{"formula": "RuAl₂", "sg": "I4/mmm, no. 139", "case": "+1% biaxial strain in the (001) plane", "xc": "PBE", "lowest ω_opt(Γ) (< 0 if imaginary) [cm⁻¹]": 241.8}
{"formula": "AlGaAsP", "sg": "Pmm2", "case": "+2.4% biaxial strain in the (010) plane", "xc": "BLYP", "hole effective mass (harmonic mean over directions) [mₑ]": 0.212}
{"formula": "ordered TiSi₀.₇₅Ge₀.₂₅", "sg": "P2/m, no. 10", "case": "-0.75% uniaxial strain along [100]", "xc": "PBE", "unit-cell edge length a [Å]": 4.332, "b-axis length [Å]": 3.661, "c-axis lattice parameter [Å]": 7.607, "crystallographic density D_x [g cm⁻³]": 4.807, "mean nearest-neighbour distance [Å]": 2.626, "minimum first-shell coordination distance d_min of Si [Å]": 2.602}
{"formula": "CoCu", "sg": "R3̄m, no. 166", "xc": "rev-vdW-DF2", "remark": "doubtful: it includes the strain energy of another functional's geometry", "formation energy [eV atom⁻¹]": 0.14}
{"formula": "Ta₃NbN₄O₄", "sg": "Cm, no. 8", "case": "-3% biaxial strain in the (100) plane, other dimensions held", "xc": "r²SCAN", "remark": "doubtful", "CBM effective mass [mₑ]": 0.80}
{"formula": "B₆P", "sg": "R3̄m, no. 166", "case": "+1% uniaxial strain along [0001]", "xc": "PBE", "V/N [Å³ per atom]": 8.8}
{"formula": "Al₇N₂P₃As₂", "sg": "Imm2, no. 44", "xc": "SCAN", "remark": "doubtful: it includes the strain energy of another functional's geometry", "formation energy [eV atom⁻¹]": -0.71}
{"formula": "Pd8In3Sb", "sg": "P-6m2", "xc": "MACE-MPA-0 (machine-learned potential)", "formation energy [eV atom⁻¹]": -0.48}
{"formula": "LiBiHf₂O₆", "sg": "C2/m, no. 12", "case": "+1.6% biaxial strain in the (001) plane, other dimensions held", "xc": "PBE", "hole effective mass (harmonic mean over directions) [mₑ]": 2.165, "elastic strain energy [meV per atom]": 3.462, "direction-averaged in-plane stress σ_ip (positive for tension) [GPa]": 2.519}
{"formula": "SbVBr₈", "sg": "P2, no. 3", "case": "-4.5% biaxial strain in the (010) plane", "xc": "GW (G0W0@PBE)", "remark": "doubtful: the step to a band edge, which was taken from another method's bands, may not hold here", "computed band gap [eV]": 1.08}
{"formula": "alpha-Si₃N₄", "case": "+2.4% biaxial strain in the (0001) plane, other dimensions held", "xc": "vdW-DF-cx", "computed band gap [eV]": 4.27, "experiment": "unstrained Si3N4 (P31c): optical gap 5.6 eV (powder, diffuse reflectance edge)"}
{"formula": "Mg₃PdNi₈", "sg": "P4̄m2, no. 115", "xc": "PBEsol", "formation energy [eV atom⁻¹]": -0.18}
{"formula": "InGaN2", "sg": "P4/mmm", "case": "on the lattice of InScN2", "xc": "r²SCAN+rVV10", "remark": "doubtful", "density of states N(E) averaged over approximately E_F ± 0.2 eV [states/eV per atom]": 0.096}
{"formula": "rock-salt SnTe", "sg": "Fm3̄m, no. 225", "xc": "PBEsol", "Hill-averaged shear modulus G_H [GPa]": 31.24, "Young's modulus E in the Hill approximation [GPa]": 76.98, "elastic stiffness c11 [GPa]": 139.0, "elastic stiffness c12 [GPa]": 2.30, "elastic stiffness c44 [GPa]": 17.35, "Hill-averaged Poisson ratio": 0.232, "experiment": "shear modulus 20.8 GPa (isotropic average of measured elastic constants), Young's modulus 51.2 GPa (ultrasonic pulse echo), C11 109.3 GPa (298 K), C12 2.1 GPa (298 K), C44 9.7 GPa (rock salt, 293 K), Poisson's ratio 0.3 (ultrasonic pulse echo)"}
{"formula": "LiZnP", "sg": "F4̄3m, no. 216", "xc": "PBEsol", "V/N [Å³ per atom]": 15.1, "experiment": "volume 16.08 Å³/atom (diffraction)"}
{"formula": "Sr₂MnTeO₆", "sg": "I4/m, no. 87", "xc": "MACE-MPA-0 (machine-learned potential)", "lowest ω_opt(Γ) (< 0 if imaginary) [cm⁻¹]": -62.21}